Computed values

| Formula | Space group | System | Method | Remark | Result | experiment |
|---|---|---|---|---|---|---|
| TaTi5 | #38 | - | DFT-LDA | - | density of states within about 0.2 eV of the Fermi level 1.429 states/eV per atom | - |
| GaFe3N | #63 | - | r2SCAN meta-GGA | - | density of states within about 0.2 eV of the Fermi level 0.675 states/eV per atom; spin polarisation near the Fermi level -37.06 %; largest spin moment on one atom 2.371 μB | - |
| guanajuatite (bismuth selenide) | - | +0.75% [010]/[001] shear strain | PET-MAD-S 1.6 (machine-learned potential) | - | energy relative to the unstrained cell 0.105 meV/atom; shear stress 0.139 GPa | - |
| MgZnO2 | I-42d | +0.75% biaxial strain in the (001) plane | MACE-MPA-0 (machine-learned potential) | - | volume 12.3 Å³ per atom | - |
| CdPb4S3Se2 | #160 | ε_biax = +0.75% in the (11-20) plane | HSE06 hybrid DFT | - | volume 26.4 Å³ per atom | - |
| Ca2ScAgTe4 | P2/m | - | DFT (PBEsol) | - | shear modulus (Hill average) 22.93 GPa; Young's modulus (Hill average) 59.64 GPa; Poisson's ratio (Hill average) 0.300; longitudinal speed of sound in a polycrystal 3.834 km/s; transverse speed of sound in a polycrystal 2.048 km/s; elastic Debye temperature 223.7 K | - |
| Sn4VTe10 | #164 | - | HSE06+D3(BJ) | - | volume 28.2 Å³ per atom | - |
| SbB7P6As2 | P3m1 | - | MACE-MPA-0 (machine-learned potential) | without LO-TO splitting | top optical phonon 565 cm⁻¹ | - |
| ZrHfCd2N4 | #65 | - | HSE06 hybrid DFT | - | calculated band gap 0.00 eV | - |
| ZrIn2Cl6 | #162 | under 4.5 GPa | r2SCAN meta-GGA | - | calculated band gap 1.48 eV | - |
| Hg4CdTe5 | #82 | - | HSE06 hybrid DFT | - | calculated smallest direct gap 0.203 eV | Hg4CdTe5 (alloy, F-43m): band gap 0.15 eV (295 K, standard empirical value) |
| C16H11BrO | P21/c | at 2 GPa | HSE06+D3 | - | lattice constant a 8.808 Å; lattice constant b 7.792 Å; lattice constant c 16.90 Å; density 1.833 g/cm³; mean distance to the nearest neighbour 1.174 Å; shortest distance from H to its first shell of neighbours 1.079 Å | - |
| Fe5CoRh2 | I4/mmm | - | DFT (PBEsol) | - | volume 12.1 Å³ per atom | - |
| AlAgY | #12 | - | AM05 | doubtful: it includes the strain energy of another functional's geometry | energy of formation -0.42 eV per atom | - |
| NiIrFeNb | #47 | - | SCAN+rVV10 | doubtful: it includes the strain energy of another functional's geometry | energy of formation -0.41 eV per atom | - |
| IrAl2 | #141 | - | r2SCAN meta-GGA | - | density 8.776 g/cm³; mean distance to the nearest neighbour 2.584 Å; lattice constant a 2.879 Å; lattice constant c 22.48 Å; mean distance from the Ir site to its 12 nearest neighbours 2.682 Å | - |
| Mg3Pb4S7 | R-3m | - | PET-MAD-S 1.6 (machine-learned potential) | without LO-TO splitting | top optical phonon 329 cm⁻¹ | - |
| MnHf2Te4 | #12 | - | r2SCAN meta-GGA | - | energy of formation -0.81 eV per atom | - |
| MnAl | P4/mmm | +3% uniaxial strain along [110], other dimensions held | PBEsol+DMFT | - | largest lasting moment of a d shell in the paramagnet 2.346 μB; largest instantaneous moment of a d shell 2.817 μB | - |
| Zn3Au4La | #123 | - | r2SCAN meta-GGA | - | density of states within about 0.2 eV of the Fermi level 0.448 states/eV per atom | - |
| Ir3Cr | #221 | - | r2SCAN meta-GGA | - | lattice constant a 3.812 Å; density 18.84 g/cm³; mean distance to the nearest neighbour 2.696 Å | a = 3.801 Å (α', ordered Cu3Au type) |
| C2H5N3O3 | #9 | under 3 GPa | r²SCAN+rVV10 | doubtful | mean electron mass 2.27 electron masses | - |
| Ag3SO4F | #215 | - | HSE06 hybrid DFT | - | energy of formation -1.03 eV per atom | - |
| Ni2LaS4 | #88 | - | vdW-DF | doubtful: it includes the strain energy of another functional's geometry | energy of formation -1.02 eV per atom | - |